- bismuth oxysulphide(101) surface (I4/mmm, No. 139), 3.7 Å film: PBE ionization energy 5.21 eV
- GaS, As substituting for S in a sheet, 1 in 18: PBE ionization energy 5.62 eV
- As4 Ga4 In1 Sb1(11-20) surface (R3m, No. 160), 4.1 Å film: PBEsol ionization energy 5.12 eV
- C2 Si1(11-20) surface (P3m1, No. 156), 8.8 Å film: PBEsol ionization energy 4.96 eV
- zinc telluride(110) surface, 8.7 Å film: PBEsol ionization energy 5.27 eV; vs experimental value: ionisation energy 5.76 eV ((110) face)
- Cd4HgTe5 (R3m), (11-20) surface, 6.9 Å film: PBEsol ionization energy 5.17 eV
- O4 Si1 Sn1(100) surface (I-4, No. 82), 5.3 Å film: PBEsol ionization energy 7.73 eV
- zinc-blende GaP (F-43m), (110) surface, 13.5 Å film: rSCAN ionization energy 5.64 eV; vs experimental value: ionisation energy 6.01 eV ((110) face)
- In1 S2 Sb3 Se4, 2D form: PBEsol (remark: doubtful) ionization energy 5.24 eV
- calcium diantimonide(100) surface (Cmcm, No. 63), 4.6 Å film: PBE ionization energy 3.92 eV
- Cl1 Ge1 P1 Sn1 (Pmn2_1, No. 31), 2D form, 1 layer: HSE06@PBE ionization energy 5.81 eV
- HfSnO4 (Cmmm), (100) surface, 13.6 Å film: HSE06@PBE ionization energy 8.75 eV